DFT results

DFT-PBEsol run on defect chalcopyrite cadmium gallium sulfide [I-4], pressure: 1.5 GPa finished: mean atomic volume = 21 Å^3/atom; vs experiment: CdGa2S4 (I-4) at ambient pressure: volume = 22.37 Å³/atom (diffraction)
PBEsol+D3(BJ) run on Zn5Ca [P6/mmm] finished: mean atomic volume = 16 Å^3/atom
DFT (LDA) run on NbSiC2 [P3m1] finished: mean atomic volume = 12 Å^3/atom
DFT-PBEsol run on Zr2Si (dizirconium silicide) [I4/mcm] finished: mean atomic volume = 19 Å^3/atom; vs experiment: volume = 19.39 Å³/atom (diffraction)
Tersoff (force field) run on zinc-blende GaAs [F-43m], -1% uniaxial strain along [110] finished: mean atomic volume = 22 Å^3/atom; vs experiment: unstrained GaAs (F-43m): volume = 22.59 Å³/atom (diffraction)
DFT-PBEsol run on VB2 (vanadium diboride) [R-3m] finished: mean atomic volume = 8 Å^3/atom; vs experiment: VB2 (P6/mmm): volume = 7.93 Å³/atom (295 K, diffraction)
DFT-PBE run on CdTe (cadmium(II) telluride) finished: mean atomic volume = 36 Å^3/atom; vs experiment: volume = 34.01 Å³/atom (diffraction)
DFT-PBEsol run on CsNaS [P4/nmm] finished: mean atomic volume = 29 Å^3/atom; vs experiment: volume = 30.43 Å³/atom (diffraction)